DFT results

Within BLYP, mcconnellite (CuCrO2) is found to have a cell length a of 3.029 Å and a unit cell dimension c of 17.377 Å. Measurements on it find a = 2.975, c = 17.103 Å (polycrystal, XRD).

tetragonal BiOI was studied in optB88-vdW, where its cell length a equals 4.030 Å and its unit cell dimension c equals 9.314 Å. Experiment gives it a = 3.994, c = 9.149 Å (PbFCl type, 298 K).

Within r2SCANh, Cu3Au-type PtCu3 is found to have a cell length a of 3.684 Å. In the lab, it shows a = 3.717 Å (cubic).

Within r2SCAN+D3, NaCl-type NaH is found to have a cell length a of 4.740 Å. In the lab, NaH (Fm-3m) shows a = 4.883 Å (cubic rock salt, 300 K, synchrotron powder X-ray diffraction).

Within r2SCANh, SmCrO3 (space group Pnma) is found to have a cell length a of 5.517 Å, a unit-cell edge length b of 7.627 Å and a unit cell dimension c of 5.338 Å. Experiment gives it a = 3.812 Å (perovskite, cubic or pseudocubic perovskite cell, on the paper's own axes).

Within vdW-DF2, altaite (PbTe) is found to have a cell length a of 6.794 Å. Measurements on PbTe (Fm-3m) find a = 6.46 Å (single crystal, 300 K).

Within r2SCAN+D4, TiS3 (space group P21/m, #11) is found to have a cell length a of 5.001 Å, a unit-cell edge length b of 3.404 Å, a unit cell dimension c of 8.863 Å and an angle between the a and c axes of 97.36 °. In experiments on TiS3 (P21/m), a = 4.948, b = 3.379, c = 8.748 Å (single crystal, single-crystal X-ray diffraction, on the paper's own axes).

Within revPBE, full-Heusler Ru2VSi is found to have a cell length a of 5.956 Å.

Hg3AsS4Br (space group P63mc, #186) was studied in vdW-DF2, where its cell length a equals 7.855 Å and its unit cell dimension c equals 9.767 Å. When it is measured, a = 7.43, c = 9.364 Å (hexagonal).

Within BEEF-vdW, zircon-type TbPO4 is found to have a cell length a of 7.012 Å and a unit cell dimension c of 6.098 Å. As measured, it has a = 6.941, c = 6.07 Å (diffraction).

Within r2SCANh, CsCl-type CsI is found to have a cell length a of 4.617 Å. Measurements on it find a = 4.56 Å (CsCl type).

lawrencite (FeCl2) was studied in rev-vdW-DF2, where its cell length a equals 3.476 Å and its unit cell dimension c equals 17.606 Å. When it is measured, a = 3.578, c = 17.52 Å (lawrencite).

Within optB86b-vdW, B1 RbI is found to have a cell length a of 7.305 Å. As measured, RbI (Fm-3m) has a = 7.33 Å (rock salt, 298 K).

Within BEEF-vdW, D024 TiPd3 is found to have a cell length a of 5.586 Å and a unit cell dimension c of 9.130 Å. When it is measured, a = 5.489, c = 8.964 Å.

Within rVV10, jalpaite Ag3CuS2 is found to have a cell length a of 8.646 Å and a unit cell dimension c of 12.215 Å. Experiment gives it a = 8.671, c = 11.757 Å (jalpaite, 298 K).

Within BLYP, fluorite TbO2 (4f electrons not frozen in the core) is found to have a cell length a of 5.384 Å. In the lab, TbO2 (Fm-3m) shows a = 5.22 Å (fluorite type).